formula & symmetry & system & method & bulk modulus [GPa] & experiment \\
\hline
wurtzite GaAs & P63mc & - & r2SCAN & 73 & GaAs (F-43m): bulk modulus 76.9 GPa \\
Cd$_{4}$Rh$_{2}$HgSi & R3m & - & PET-OMAD-S (machine-learned potential) & 72 & - \\
Fe$_{2}$Co$_{3}$Ni$_{3}$ & P4mm & - & EAM (force field) & 160 & - \\
marcasite RuP$_{2}$ & - & - & LDA & 208 & - \\
half-Heusler ScPtSb & - & - & SevenNet-l3i5 (machine-learned potential) & 99 & - \\
wurtzite InAs & P6$_{3}$mc & on the lattice of InP & MACE-MPA-0 (machine-learned potential) & 82 & unstrained InAs (F-43m): bulk modulus 58 GPa \\
AgSr$_{2}$CBr & P4/mmm & - & PET-OMAD-S (machine-learned potential) & 45 & - \\
Pb2ZrTiO6 & P4mm & - & PBEsol & 113 & PbZr0.5Ti0.5O3 (alloy): bulk modulus 76 GPa (ceramic, sample possibly porous) \\
InSb & - & - & PBE & 37 & bulk modulus 47.4 GPa (zincblende) \\
CuCl & P6$_{3}$mc & on the lattice of CuBr & GFN1-xTB (tight binding) & 28 & CuCl (F-43m): bulk modulus 38.1 GPa (powder, high-pressure neutron diffraction) \\
Li2Mn2PAs & P4mm & - & MACE-MPA-0 (machine-learned potential) & 72 & - \\
Zr3GeO8 & C2/m & - & PBE & 193 & - \\